Simulation summary

Within RPBE, orthorhombic Cd3CoS4 (Amm2) is found to have a calculated electronic band gap of 0.48 eV.
Within LDA (VWN)+SOC, a (001) film of VNi2 (about 8 Å thick, with Ag for the outermost Ni) is found to have a calculated electronic band gap of 0.00 eV.
Within RPBE, trigonal ordered Ga0.5Al0.5Bi (P3m1) (remark: doubtful: it includes the strain energy of another functional's geometry) is found to have a formation energy from the elements of 0.07 eV/atom.
hexagonal ScV2N2Br (P-6m2) was studied in PBEsol, where its unit-cell edge length a equals 3.072 Å and its c equals 9.289 Å.
The (100) surface of WRuO4 (Cmmm) (3.4 Å film) was studied in PBE, where its N(E) within ~0.2 eV of EF equals 1.028 states/eV per atom.
The (001) surface of FeTi2S4 (C2/m) (15.0 Å film) was studied in PBEsol (remark: doubtful), where its N(E) within ~0.2 eV of EF equals 0.465 states/eV per atom.
6H-ZnS (P63mc) was studied in HSE06@PBE, where its calculated minimum vertical band gap equals 3.187 eV. Experiment gives it a band gap of 3.84 eV (6H).
monoclinic Au5CuSn6 (C2/m) was studied in PBE+D3, where its N(E) within ~0.4 eV of EF equals 0.388 states/eV per atom.
Within SevenNet-l3i5 (machine-learned potential), the (1 1 0) surface of orthorhombic TiCoCuAl (Pmm2) (6.5 Å thin film) is found to have a surface energy of 1.38 J/m2.
The (11-20) surface of trigonal NbVN2 (P3m1) (7.7 Å thin film) was studied in PET-OMat-S (machine-learned potential), where its surface energy equals 1.26 J/m2.
Within PBE+D3(BJ), 3R-molybdenum diselenide (R3m) (biaxially strained by -0.75% in the (0001) plane) is found to have a unit-cell edge length a of 3.259 Å and a c of 19.08 Å. When unstrained MoSe2 (3-layer polytype, R3m) is measured, a = 3.292, c = 19.392 Å (powder).
A sheet of rhombohedral TlGaSeTe (R3m) (2 monolayers) was studied in SCAN (remark: doubtful), where its ionization energy equals 4.21 eV.
The (11-20) surface of rhombohedral ordered Cd0.5Hg0.5S (R3m) (8.3 Å thin film) was studied in PBEsol, where its surface energy equals 0.32 J/m2.
Within HSE06+D3(BJ), a sheet of rhombohedral arsenic triselenide (R-3m) (number of layers: 1) is found to have a CBM depth below vacuum of 4.42 eV.
Within PBE, the (1 1 0) surface of tetragonal Ru2Pt2NiAl5 (P4mm) (6.5 Å thin film) is found to have a mean nearest-neighbour distance of 2.536 Å, a film thickness t from the outermost nuclear positions of 4.694 Å and a shortest interatomic distance of 2.400 Å.
A Li-on-Zn substitution in tetragonal ordered Mg0.5Zn0.5O (P4/mmm) (doped at 1 in 8, biaxially strained by -1.5% in the (001) plane) was studied in LDA, where its calculated largest spacing between adjacent energy levels near the Fermi level equals 2.225 eV and its calculated E_LUMO − E_HOMO equals 0.000 eV. When Mg0.5Zn0.5O (alloy, P63mc) is measured, the band gap is 4.5 eV (film).
Within MACE-MPA-0 (machine-learned potential), trigonal MnPdTe2 (P-3m1) is found to have a G_VRH of 12.53 GPa, a Hill-averaged Young's modulus of 34.54 GPa, a C11 of 65.96 GPa, a C12 of 41.22 GPa, a C13 of 34.99 GPa and a C33 of 71.98 GPa.
Within HSE06@PBE, the (0 0 1) surface of cubic lithium iodide (Fm-3m) (8.9 Å thin film) is found to have an ionization energy of 6.59 eV. As measured, LiI (Fm-3m) has an ionisation energy of 7.3 eV (photoemission threshold).
A Zr-on-Sc substitution in orthorhombic scandium tantalate (Pnc2) (on 1 of 4 sublattice sites) was studied in PBEsol, where its calculated largest spacing between adjacent energy levels near the Fermi level equals 3.345 eV and its calculated E_LUMO − E_HOMO equals 0.000 eV.
Within PBE+D3(BJ), InGaNAs (Pmm2) (under -2% of biaxial strain in the (100) plane (on the ordered crystal's own axes)) is found to have a N(E) within ~0.4 eV of EF of 0.151 states/eV per atom.
The (0 1 0) surface of monoclinic Sc2TiSiO7 (Cm) (4.3 Å thin film) was studied in PBEsol, where its ionization energy equals 5.34 eV.
rhombohedral Zr2CN (R-3m) was studied in r²SCAN, where its atomic volume equals 12.6 Å³ per atom.
A neutral Ga antisite on the Se site in hexagonal ordered GaTe0.5Se0.5 (P-6m2) (simulation box of 32 atoms) was studied in PBE+D3(BJ) (remark: doubtful: the moment doesn't fit the electron count, so bands are partly filled on this k-mesh), where its total spin magnetic moment of the cell equals 0.555 μB and its largest atomic spin magnetic moment equals 0.074 μB.
Within PBE, rhombohedral LaIn3 (R-3m) is found to have a N(E) within ~0.4 eV of EF of 0.513 states/eV per atom.